First-principles data

PbGeCS [P3m1] by r²SCAN+D3(BJ) (remark: doubtful) => electronic DOS in a window of about ±0.2 eV centered on the Fermi energy 0.067 states/eV per atom
AlSb, 2D sheet, uniaxial ΔL/L0 = +0.75% along the in-plane direction orthogonal to a shortest lattice vector by LDA (VWN) => electronic DOS in a window of about ±0.2 eV centered on the Fermi energy 0.478 states/eV per atom
Al₄NbTi [Amm2] by r2SCAN => electronic DOS in a window of about ±0.2 eV centered on the Fermi energy 0.575 states/eV per atom
GaAlNAs [P3m1], on the lattice of GaAlNP by PBE => electronic DOS in a window of about ±0.2 eV centered on the Fermi energy 0.070 states/eV per atom
ordered Sn₀.₂Ge₀.₄Si₀.₄ [R3m] by PBE => electronic DOS in a window of about ±0.2 eV centered on the Fermi energy 0.051 states/eV per atom
CuAu₂ [P-3m1] by r²SCAN+D4 => electronic DOS in a window of about ±0.2 eV centered on the Fermi energy 0.272 states/eV per atom, average band velocity magnitude at EF 12.04 10⁵ m/s
Cu by LDA => electronic DOS in a window of about ±0.2 eV centered on the Fermi energy 0.289 states/eV per atom, average band velocity magnitude at EF 11.10 10⁵ m/s, arithmetic mean of the Voigt and Reuss shear moduli 64.07 GPa, Hill-averaged Young's modulus 172.7 GPa, Poisson's ratio νH in the Hill approximation 0.348, longitudinal wave velocity of the polycrystalline aggregate 5.322 km/s [measured: shear modulus 48 GPa (polycrystal, 293 K), Young's modulus 130 GPa (fcc), Poisson's ratio 0.34 (polycrystal, 295 K), longitudinal speed of sound 4660 m/s, or 4.66 km/s (sheet, grade M-1, acoustic wave velocities)]
CsCl-type RuSi [Pm-3m], -2% uniaxial strain along [110] by PBE (remark: doubtful) => electronic DOS in a window of about ±0.2 eV centered on the Fermi energy 0.129 states/eV per atom
Co₃Mn [P4/mmm] by PW91 => electronic DOS in a window of about ±0.2 eV centered on the Fermi energy 1.242 states/eV per atom, average band velocity magnitude at EF 2.024 10⁵ m/s, DOS spin polarization near EF -26.02 %, maximum local spin moment 2.813 μB [measured: Co0.75Mn0.25 (alloy, Fm-3m): ordered moment 0.6 μB (for Co, average moment)]
Pb₂PH [P3m1] by vdW-DF-cx => electronic DOS in a window of about ±0.2 eV centered on the Fermi energy 0.277 states/eV per atom, average band velocity magnitude at EF 5.846 10⁵ m/s
TaLuS₂Se₂, 2D sheet, in-plane strain: +1%, biaxial by PBEsol => electronic DOS in a window of about ±0.2 eV centered on the Fermi energy 0.123 states/eV per atom, total energy per atom referenced to zero strain 1.427 meV per atom, average in-plane stress σ2D (+ tensile, − compressive) 0.695 N/m
NiW [P4/mmm], +3.6% shear strain between [100] and [001] by PBEsol => electronic DOS in a window of about ±0.2 eV centered on the Fermi energy 0.917 states/eV per atom, total energy per atom referenced to zero strain 8.903 meV per atom, τ 6.097 GPa